Calculated properties

* Ba₃Mg₃CdAu₄ (Cm): DFT-LDA formation energy per atom -0.58 eV atom⁻¹
* sodium antimonate (Cmcm), +1% uniaxial deformation along [010]: SevenNet-l3i5 (machine-learned potential) E_strain 0.844 meV atom⁻¹, stress along the uniaxial loading direction (positive for tension) 2.244 GPa
* LaIr₃Ni₂ (P6/mmm): MACE-MPA-0 (machine-learned potential) single-crystal elastic constant C44 83.96 GPa, VRH Poisson's ratio 0.317, longitudinal wave velocity of the polycrystalline aggregate 4.544 km/s, S-wave velocity of the polycrystalline material 2.354 km/s, Debye temperature from elastic constants 307.1 K
* LaTa₂Ge₂ (I4/mmm), +1.5% isotropic strain within the (100) plane: DFT (PBEsol) density of states N(E) averaged over approximately EF ± 0.2 eV 0.342 states/eV per atom, E_strain 3.534 meV atom⁻¹, mean biaxial stress (tension positive) 1.796 GPa
* NiNb₂S₄Se₂ (C2/m): rVV10 lowest zone-centre optic mode frequency (negative when imaginary) 72.50 cm^-1
* V₂IrNi₂Si₄ (P3m1), -2% uniaxial deformation along [0001]: PBEsol+DMFT maximum PM-phase persistent d-shell moment 0.790 μ_B, maximum equal-time d-shell moment 2.084 μ_B, m*/m_band 1.625
* MnAs₂O₆ (P-31m): r2SCAN meta-GGA net magnetic moment μ 0.56 Bohr magnetons per atom
* Rb₂SI₄ (I4/mmm): HSE06 hybrid DFT bulk modulus B0 7 GPa
* Ti₂NbVO₈ (Pmmm): BLYP net magnetic moment μ 0.14 Bohr magnetons per atom
* NdAuAl (P-62m): WC DOS spin polarization near EF 90.63 %, maximum spin magnetic moment on a single atom 3.292 μ_B
* TaNbMn (Imma), alternating spin-up and spin-down (001) planes: r2SCAN meta-GGA net magnetic moment μ 0.00 Bohr magnetons per atom
* C₁₀H₉NO₂ (P2₁): PET-OMAD-S+D3(BJ) (machine-learned potential) V/N 9.3 Å3/atom; vs experimental value: volume = 9.85 Å³/atom (294 K, diffraction)
* Ti₂Ta₂Se₇Te (Pm), -2% isotropic strain within the (001) plane: r2SCAN+D3(BJ) V/N 22.0 Å3/atom
* Ga2Al4P5As (Cm): r2SCAN meta-GGA V/N 20.8 Å3/atom
* Sn₃S₄Se₂, isolated sheet, +1.5% in-plane biaxial strain: WC calculated band gap 1.02 eV
* Li2HgGeS2Se2 (Fmm2), +2% biaxial strain in the (001) plane: SCAN+rVV10 me* 0.18 m_0
* MgPb3Se2Te2 (Cmm2): r2SCAN meta-GGA V/N 31.6 Å3/atom
* ScRhSnAl₄ (P4/mmm): SevenNet-l3i5 (machine-learned potential) V/N 18.2 Å3/atom
* SrInGaO₄ (Imma): HSE06 hybrid DFT density ρ 5.774 g/cm^3, mean nearest-neighbour distance 2.100 Å, a-axis lattice constant 6.326 Å, cell parameter along the b axis 6.634 Å, unit-cell parameter c 9.214 Å, mean distance d_avg of the 4 nearest atoms from the Sr site 2.316 Å
* Sn₂SeTe (Pmn2₁), +1.6% uniaxial deformation along [100]: r2SCAN meta-GGA calculated band gap 0.62 eV
* PbAg₂GeO₄ (I222): mTASK me* 0.71 m_0
* trimanganese silicide (P6₃/mmc), 120-degree spin ordering: r2SCAN meta-GGA (remark: doubtful) V/N 12.8 Å3/atom; vs experimental value: Mn3Si (Fm-3m): volume = 11.67 Å³/atom (diffraction)
* Sc₅TiZn₆ (Immm): MACE-MPA-0 (machine-learned potential) lowest zone-centre optic mode frequency (negative when imaginary) 44.21 cm^-1
* Sr₂ScAgO₆ (Fm-3m): TASK (remark: doubtful) me* 0.44 m_0